Simulation summary

PBE predicts that Nd3Mn4Ga4 in I-43m has a cell volume per atom of 20.3 Å³ per atom.

r2SCAN predicts that thenardite (Na2SO4) in Fddd has a cell volume per atom of 12.5 Å³ per atom. Experiment gives Na2SO4 (Fddd) a volume of 12.67 Å³/atom (diffraction).

HSE06@PBE gives Al2 La1 O6 Y1 in I-42m (biaxially strained by -1.5% in the (001) plane) a calculated smallest direct gap of 5.285 eV.

MACE-MPA-0 (machine-learned potential) gives Co6 Ga2 Mn3 Si1 in I4/mmm (biaxially strained by +1% in the (001) plane) a total energy per atom referenced to zero strain of 1.531 meV/atom and a mean in-plane normal stress in the tension-positive convention of 2.138 GPa.